ThMn2Pt3Sb3 (Imm2); DFT (r2SCAN); enthalpy of formation: -0.74 eV atom⁻¹
C40 NbSi2 (P6222); DFT (r2SCAN); enthalpy of formation: -0.53 eV atom⁻¹ [experimental value: formation enthalpy -138.2 kJ/mol]
dibarium titanate (P21/c); DFT (r2SCAN); enthalpy of formation: -3.30 eV atom⁻¹ [experimental value: formation enthalpy -2243 kJ/mol]
Er6MnAl5O18 (P-1); DFT (r2SCAN); enthalpy of formation: -3.57 eV atom⁻¹
Ta6Au2C3 (R-3m); DFT (r2SCAN); enthalpy of formation: -0.55 eV atom⁻¹
magnesium germanium diphosphide (P41212); DFT (r2SCAN); enthalpy of formation: -0.33 eV atom⁻¹
Zr8Ti4In4C6Bi3As (P-3m1); DFT (PBEsol); enthalpy of formation: -0.69 eV atom⁻¹
Ca4LaV3O13 (P-3); r2SCAN+U; enthalpy of formation: -3.08 eV atom⁻¹